Computed values

tetragonal copper dialuminide (P4/mmm)
functional: DFT-PBEsol
theoretical energy band gap: 0.00 eV
observed: CuAl2 (CuAl2 type, I4/mcm): band gap 0 eV (a metal, no gap)

ilmenite cadmium metastannate (R-3)
functional: PET-OMAD-S (machine-learned potential)
stiffness matrix element C44: 27.74 GPa
polycrystalline Poisson's ratio ν (Hill average): 0.365
polycrystalline P-wave velocity: 5.216 km s⁻¹
transverse elastic wave velocity in the polycrystal: 2.406 km s⁻¹
Debye characteristic temperature from elastic data: 343.1 K
observed: CdSnO3 (perovskite structure, Pnma): longitudinal speed of sound 6.33 km/s (polycrystal), transverse speed of sound 3.38 km/s (polycrystal)

orthorhombic Sn3PbO8 (Immm)
functional: DFT-PBEsol
compression modulus: 175 GPa

B1 strontium selenide, -0.75% uniaxial strain along [001]
functional: MS2
cell volume per atom: 30.6 A^3/atom
observed: unstrained SrSe (Fm-3m): volume 30.23 Å³/atom (diffraction)

4H-germanium, started as P63/mmc
functional: PET-OMAD-S (machine-learned potential)
remark: without LO-TO splitting
ω_max(Γ): 284 cm⁻¹
observed: Ge (diamond cubic, Fd-3m): highest zone-centre phonon 300.5 cm⁻¹ (300 K, micro-Raman spectroscopy)

wurtzite ZnO (P63mc), +0.5% biaxial strain in the (0001) plane
functional: PBEsol on HSE06 bands + spin-orbit coupling
orientation-averaged electron mobility at 300 K: 300.2 cm²/Vs
electron mobility (strain-plane average, 300 K): 324.8 cm²/Vs
electron mobility perpendicular to the strained plane at 300 K: 250.9 cm²/Vs
observed: unstrained ZnO (wurtzite, P63mc): electron mobility 200 cm²/(V s) (bulk)

trigonal YGaN2 (P3m1)
functional: DFT-PBEsol
remark: doubtful
average ε_∞: 7.356
n_∞ (orientational average): 2.712

rhombohedral InAl3P4 (R3m)
functional: DFT-PBEsol
remark: without LO-TO splitting
ω_max(Γ): 455 cm⁻¹